Computed values

r2SCAN run on Eu2SF2 (P-3m1, #164) finished: atomic volume = 20 Å³/atom
r2SCAN run on ScMnP (P-62m, #189) finished: atomic volume = 15 Å³/atom
r2SCAN run on YNi4Sn (Cmmm) finished: atomic volume = 15 Å³/atom
r2SCAN run on Ac2Al3Si (Pmm2) finished: atomic volume = 27 Å³/atom
r2SCAN run on Ag3Pd3IrO8 (C2/m, #12) finished: atomic volume = 14 Å³/atom
r2SCAN run on Sr3Cu2Zn9 (Immm, #71) finished: atomic volume = 20 Å³/atom
r2SCAN run on YCuZnAl (F-43m) finished: atomic volume = 17 Å³/atom
r2SCAN run on Y2IrB10 (Pbam, #55) finished: atomic volume = 10 Å³/atom
r2SCAN+rVV10 run on NaOsCl6 (P42/m, #84) finished: atomic volume = 25 Å³/atom
r2SCAN+rVV10 run on YFe (R-3m, #166) finished: atomic volume = 23 Å³/atom
r2SCAN run on ZrRhAg2 (I4/mmm, #139) finished: atomic volume = 17 Å³/atom
r2SCAN+U+rVV10 run on MoSe6ICl6 (P-1, #2) finished: atomic volume = 27 Å³/atom
r2SCAN run on Mg3In2Sn3 (Immm, #71) finished: atomic volume = 24 Å³/atom
r2SCAN+rVV10 run on Ta2MoS6 (C2/m, #12) finished: atomic volume = 20 Å³/atom
r2SCAN run on YMg14Ga (P-6m2, #187) finished: atomic volume = 23 Å³/atom
r2SCAN run on ZrPdIn (P-62m, #189) finished: atomic volume = 19 Å³/atom
r2SCAN+rVV10 run on Sr4As3 (Pbam) finished: atomic volume = 30 Å³/atom [lab value: volume 30.46 Å³/atom (diffraction)]
r2SCAN run on La9In2Ga (P4/mmm, #123) finished: atomic volume = 32 Å³/atom
r2SCAN run on Sc2Fe2GeSiC (Cm, #8) finished: atomic volume = 14 Å³/atom
r2SCAN run on CaPd6Sn6 (Immm, #71) finished: atomic volume = 19 Å³/atom
r2SCAN run on Sr2PtCuAl4 (Amm2) finished: atomic volume = 22 Å³/atom
r2SCAN+rVV10 run on WO(P2O7) (Pnma) finished: atomic volume = 13 Å³/atom
r2SCAN run on La4Rh3Ge (Pmm2, #25) finished: atomic volume = 25 Å³/atom
r2SCAN run on Pt2CuAl (I4/mmm, #139) finished: atomic volume = 14 Å³/atom
r2SCAN+U+rVV10 run on TlSnVCl6 (P312, #149) finished: atomic volume = 30 Å³/atom
r2SCAN+rVV10 run on SmBiO2Br2 (P4mm, #99) finished: atomic volume = 20 Å³/atom
r2SCAN run on ErPdAs (Pnma) finished: atomic volume = 19 Å³/atom
r2SCAN run on Ca2NiIrSb2 (Ibam, #72) finished: atomic volume = 22 Å³/atom
r2SCAN+U+rVV10 run on CsCdCo2Br8 (R-3) finished: atomic volume = 30 Å³/atom
r2SCAN+U run on Rb2UPuO6 (Fm-3m, #225) finished: atomic volume = 16 Å³/atom
r2SCAN run on Ag7Zn4Al (C2/m, #12) finished: atomic volume = 16 Å³/atom
r2SCAN run on Ca2Ir2ZnAl (Ibam, #72) finished: atomic volume = 20 Å³/atom